Simulation summary

We ran PET-OMAD-S (machine-learned potential) on InBPAs (space group Pmm2) and found that its lowest optical phonon at the zone centre (negative if imaginary) is 13.40 cm⁻¹.

We ran DFT-HSE06 on CaMnBr4Cl2 (space group C2) and found that its net magnetic moment is 0.4 μB per atom.

When In2Ga4NP4As (space group P1) (+1% biaxial strain in the (100) plane, other dimensions held) is calculated with DFT-r2SCAN (remark: without LO-TO splitting), the highest zone-center phonon frequency is 526 cm⁻¹.

We ran DFT-r2SCAN on SnGe4C (space group I-4m2, no. 119) and found that its lowest optical phonon at the zone centre (negative if imaginary) is 58.17 cm⁻¹.

When ScNi2Si2 (space group I4/mmm, no. 139) is calculated with DFT-PBEsol, the density is 5.361 g/cm³, the mean distance to the nearest neighbour is 2.381 Å, the lattice constant a is 3.766 Å, the lattice constant c is 9.542 Å and the mean distance from the Sc site to its 16 nearest neighbours is 2.971 Å. Experiment gives it a = 3.806, c = 9.579 Å (tetragonal).

We ran MS2 on CdSn2Se2Te (space group P3m1, no. 156) (ε_biax = +3% in the (0001) plane) and found that its calculated smallest direct gap is 0.285 eV.

We ran PBE0 on BiScS3 (space group P2_1/m, no. 11) and found that its calculated band gap is 2.9 eV.

We ran PET-OMAD-S (machine-learned potential) on Zr3NbN4 (space group Pm-3m, no. 221) and found that its formation energy is -1.8 eV per atom.

When Ca2NbO4 (space group I4/mmm) is calculated with DFT-HSE06, the bulk modulus is 148 GPa.

We ran DFT-HSE06 on NbPt4 (space group I4/m) and found that its volume is 15 Å³ per atom.

When VTaNbC3 (space group Imm2, no. 44) is calculated with DFT-r2SCAN, the density of states within about 0.2 eV of the Fermi level is 0.433 states/eV per atom, the Drude plasma energy (mean over directions) is 6.121 eV and the resistivity times mean free path, ρλ (mean over directions) is 7.987 10⁻¹⁶ Ω m².

We ran r2SCAN-L on ordered Cd0.5Hg0.5S0.25Se0.75 (space group Pm, no. 6) and found that its formation energy is -0.4 eV per atom.

When Ga2AlPAs2 (space group Imm2, no. 44) is calculated with DFT-r2SCAN, the hole mass (harmonic mean over directions) is 0.216 m_e, the shear modulus (Hill average) is 49.11 GPa, the Young's modulus (Hill average) is 121.9 GPa, the Poisson's ratio (Hill average) is 0.242 and the Vickers hardness (empirical estimate) is 7.415 GPa.

We ran r2SCAN+D3(BJ)-ATM on Pt2CuGa (space group Fm-3m, no. 225) and found that its density of states within about 0.2 eV of the Fermi level is 0.442 states/eV per atom and its mean Fermi velocity is 6.731 10⁵ m/s.

When HfAlB4 (space group P6/mmm, no. 191) (SL with (m, n) = (2, 2)) is calculated with MN12-L, the density of states within about 0.4 eV of the Fermi level is 0.147 states/eV per atom.

We ran rVV10 on ZrGeS3Te (space group P3m1) (remark: without LO-TO splitting) and found that its highest zone-center phonon frequency is 331 cm⁻¹.

When vanadium monoselenide (space group P6_3/mmc, no. 194) is calculated with DFT-HSE06 (remark: not the ground state), the volume is 19 Å³ per atom. Experiment gives it a volume of 16.59 Å³/atom (diffraction).

When RbZn2AlS4 (space group I-42m) is calculated with DFT-PBEsol (remark: without LO-TO splitting), the highest zone-center phonon frequency is 455 cm⁻¹.

When Rb2PtS2 (space group Immm, no. 71) is calculated with optB86b-vdW (remark: doubtful: it includes the strain energy of another functional's geometry), the formation energy is -1.1 eV per atom.

We ran DFT-r2SCAN on Sr2CuZnO4 (space group P4/mmm, no. 123) (remark: without LO-TO splitting) and found that its highest zone-center phonon frequency is 765 cm⁻¹.

When AsS2 (space group C2, no. 5) is calculated with r2SCAN+D3(BJ) (remark: without LO-TO splitting), the highest zone-center phonon frequency is 496 cm⁻¹.

When ordered Sr0.5Ca0.5HfO3 (space group Imm2, no. 44) is calculated with DFT-r2SCAN (remark: doubtful: two programs disagree under PBEsol), the lowest optical phonon at the zone centre (negative if imaginary) is 39.12 cm⁻¹.

When Ti6SnTe2 (space group P-62m, no. 189) is calculated with mBEEF, the volume is 19 Å³ per atom.

When ordered In0.2Al0.8P (space group R3m, no. 160) is calculated with PET-OMAD-S (machine-learned potential), the formation energy is -0.5 eV per atom.

We ran DFT-PBEsol on ScZnRhO4 (space group Imma, no. 74) (ε_biax = -0.75% in the (100) plane) and found that its energy relative to the unstrained cell is 0.964 meV/atom and its mean in-plane stress, positive in tension is -1.843 GPa.

We ran DFT-r2SCAN on Lu2O3 (space group P-3m1) (at 8 GPa) and found that its calculated band gap is 4.8 eV. As measured, Lu2O3 (cubic, Ia-3) at ambient pressure has a band gap of 5.8 eV.

We ran DFT-PBEsol on rubidium carbodiimide (space group C2/m, no. 12) and found that its static dielectric constant is 8.

When cubic perovskite rubidium magnesium chloride (ε_biax = -1% in the (110) plane) is calculated with DFT-r2SCAN, the volume is 25 Å³ per atom. Experimentally, unstrained RbMgCl3 (P63/mmc) has a volume of 25.54 Å³/atom (diffraction).

When HfPt7 (space group Fm-3m, no. 225) is calculated with DFT-HSE06, the calculated band gap is 0.0 eV.

We ran HISS on Hf3Sb (space group Pm-3m, no. 221) and found that its density of states within about 0.2 eV of the Fermi level is 0.772 states/eV per atom and its mean Fermi velocity is 3.336 10⁵ m/s.

We ran r2SCAN+rVV10 on PZO (space group P2_1/m, no. 11) and found that its calculated band gap is 3.3 eV.

We ran DFT (LDA) on beta-tin nitride and found that its mean electron effective mass is 0.14 electron masses.